Benchmark for hexagonal W2N3

Lattice constant c. Calculations give 15.38 Å with r2SCAN+D3(BJ), 15.49 Å with rVV10 and 15.37 Å with r2SCAN+rVV10. In the lab it is 15.286 Å.

Lattice constant a. Calculations give 2.889 Å with r2SCAN+rVV10, 2.934 Å with rVV10 and 2.888 Å with r2SCAN+D3(BJ). Measurements give 2.89 Å.